Calculated properties

| Crystal | Space group | System | Functional | Remark | Result | measured |
|---|---|---|---|---|---|---|
| intermetallic UCuBi2 | P4/nmm | (100) surface, film 9.0 angstroms in thickness | DFT (LDA) | not the ground state | work function 4.08 eV | - |
| intermetallic ScPdGa | P-6m2 | (11-20) surface, film 6.5 angstroms in thickness | MACE-MPA-0 (machine-learned potential) | - | surface energy 1.33 J/m2 | - |
| KBaTa2O6 (potassium barium tantalum oxide) | I4/mmm | C_{O}, 1 out of 18 | DFT-PBEsol | - | density of states within about 0.4 eV of the Fermi level 0.123 states/eV per atom | - |
| ZrPo | P6_3/mmc | (10-10) surface, film 9.8 angstroms in thickness | DFT-r2SCAN | - | density of states within about 0.2 eV of the Fermi level 0.660 states/eV per atom | - |
| SnGeSeTe | R3m | (010) surface, film 6.3 angstroms in thickness | HISS | doubtful: it includes the strain energy of another functional's geometry | surface energy 0.33 J/m2 | - |
| orthorhombic perovskite ZnGeO3 | - | (100) surface, film 10.1 angstroms in thickness | DFT-HSE06 | - | electron affinity 4.28 eV | - |
| Ba3CaZn4Sn4 | C2/m | - | DFT-PBEsol | doubtful: the cell and its end members may not have kept one structure | energy of mixing from BaZnSn and CaZnSn in the P63/mmc structure 14.25 meV/atom | - |
| wolframite-type WMgO4 | P2/c | Zr_{W}, 1 out of 4 | DFT-HSE06 | - | theoretical widest gap near the Fermi level 2.574 eV; theoretical gap between filled and empty levels 2.012 eV; net spin moment of the cell 2 μB; largest spin moment on one atom 0.704 μB | undoped WMgO4 (wolframite, monoclinic, P2/c): band gap 4.06 eV |